Calculated properties

[GFN1-xTB (tight binding)] Ge9Si7 (Pm), -1.2% biaxial strain parallel to (100): computed bandgap energy = 0.0 eV
[HSE03] FeTe, nanosheet: computed bandgap energy = 0.0 eV
[HSE06 hybrid DFT] Sc2InGaS6 (Cm): computed bandgap energy = 2.4 eV
[PBE0@PBE] SrSe (Fm-3m), in the CaSe lattice: computed bandgap energy = 3.3 eV; vs experimental value: unstrained SrSe (NaCl type, Fm-3m): optical gap = 3.73 eV (300 K, absorption edge)
[HSE06 hybrid DFT] delafossite LaCuO2 (R-3m): computed bandgap energy = 3.9 eV
[HSE06@PBE] CdBiS2Cl (Pnma), -2% biaxial strain parallel to (100): computed bandgap energy = 3.0 eV
[AM05] CdZn5O6 (Cm), +1.6% biaxial strain parallel to (100): computed bandgap energy = 0.6 eV
[r2SCAN+rVV10] CuFeZr2O6 (R3): computed bandgap energy = 0.3 eV
[HSE03] TiVO4 (I-4m2), initial symmetry I-4m2: computed bandgap energy = 0.0 eV
[HSE06@PBE] wurtzite ZnSe (P63mc), +2% biaxial strain parallel to (0001): computed bandgap energy = 2.0 eV; vs experimental value: unstrained ZnSe (wurtzite, P63mc): band gap = 2.8 eV
[DFT (PBEsol)] KPbIClBr (Pmmm): computed bandgap energy = 1.2 eV
[GW (G₀W₀@PBE)] cubic SrSnO3 (Pm-3m), at 4 GPa: computed bandgap energy = 3.4 eV; vs experimental value: SrSnO3 (Pnma) at ambient pressure: band gap = 4.0 eV (approximate value)
[HSE06 hybrid DFT] open-framework Si (Si24) (Cmcm): computed bandgap energy = 1.1 eV; vs experimental value: band gap = 1.3 eV (open-framework Si24, quasidirect)
[DFT-LDA] ZrPtS4 (C2/m): computed bandgap energy = 0.3 eV
[DFT-LDA] ZnGeO3 (C2/c): computed bandgap energy = 2.1 eV
[HSE06@PBE] SiC3 (Imm2): computed bandgap energy = 1.3 eV
[r2SCAN meta-GGA] ε-FeSi: computed bandgap energy = 0.3 eV; vs experimental value: band gap = 0.06 eV (B20, approximate value)
[DFT-LDA] HgCd2STe2 (P3m1): computed bandgap energy = 0.0 eV
[PBE0@PBE] WS2 (P63/mmc), +2% biaxial strain parallel to (0001): computed bandgap energy = 2.0 eV; vs experimental value: unstrained WS2 (P63/mmc): band gap = 1.32 eV (indirect, bulk)
[DFT (PBE)] RuOS (Pmn21), -1.6% biaxial strain in the (001) plane: computed bandgap energy = 1.3 eV
[DFT (PBEsol)] VReTe4, nanosheet: computed bandgap energy = 0.7 eV
[r2SCANh] PbBrI (P3m1), +1.6% biaxial strain parallel to (0001): computed bandgap energy = 3.2 eV
[PBE0@PBE] HfGeO4 (P-4m2), at 8 GPa: computed bandgap energy = 3.3 eV
[DFT (PBE)] NbSiC2 (R3m), +3.6% [11-20]/[1-100] shear strain: computed bandgap energy = 0.0 eV
[r2SCAN+rVV10] BSb, nanosheet: computed bandgap energy = 0.4 eV
[HSE06@PBE] BaCd2P2 (P-3m1), -0.8% biaxial strain parallel to (0001): computed bandgap energy = 1.4 eV; vs experimental value: unstrained BaCd2P2 (P-3m1): band gap = 1.51 eV (extrapolated with Varshni's formula, for 0 K, by photoluminescence)
[optB86b-vdW] ZrTiN2 (P-3m1): computed bandgap energy = 0.0 eV
[HSE06 hybrid DFT] AlP, nanosheet: computed bandgap energy = 3.2 eV
[DFT (PBEsol)] LaCu3Pt2 (P6/mmm), uniaxial strain ∥ [1-100]: -1.6%: computed bandgap energy = 0.0 eV
[DFT (PBEsol)] BaLa3Sb3S (P-6m2), at 1.5 GPa: computed bandgap energy = 0.3 eV
[DFT (PBE)] MnGeO3 ilmenite, uniaxial [0001] strain of +2%, laterally clamped: computed bandgap energy = 1.2 eV
[DFT (PBE)] Ni2CuSn (P3m1), -4.5% biaxial strain parallel to (0001): computed bandgap energy = 0.0 eV